compound; symmetry; system; theory; remark; formation energy from the elements [eV atom⁻¹]; experimental value
YRu2Si2; I4/mmm; -; DFT-PBE; doubtful: it includes the strain energy of another functional's geometry; -0.9; -
orthorhombic ordered Ta0.5Nb0.5N; Pmm2, no. 25; -; optB88-vdW; doubtful: it includes the strain energy of another functional's geometry; -1.5; -
rhombohedral cadmium chloride; R-3m, no. 166; -; r2SCAN+D4; doubtful: it includes the strain energy of another functional's geometry; -1.4; formation enthalpy = -391.5 kJ/mol (298 K)
Hf2ZrS6; C2/m; sheet, 1 layer; RPBE; doubtful: it includes the strain energy of another functional's geometry; -1.6; -
TiSi2O6; C222; -; DFT-PBEsol; -; -2.9; -
Mg2GeSiN4; Pc; -; PET-MAD-S 1.6 (machine-learned potential); -; -1.1; -
B2 MgSc; Pm-3m; -; RPBE; doubtful: it includes the strain energy of another functional's geometry; 0.0; -
Cs2CaZnBr6; Fm-3m; -; PBE+D3; -; -1.9; -
orthorhombic Hf2VC3; Immm, no. 71; -; optB88-vdW; doubtful: it includes the strain energy of another functional's geometry; -0.8; -
Ta3Mo3N4; P4mm; -; DFT-r2SCAN; doubtful: it includes the strain energy of another functional's geometry; -0.9; -
cotunnite (PbCl2); Pnma; -; PET-MAD-S 1.6 (machine-learned potential); -; -1.4; formation enthalpy = -359.5 kJ/mol (at 298 K)
hexagonal vanadium disulfide; P63/mmc, no. 194; -; PBE+D3(BJ); -; -1.0; -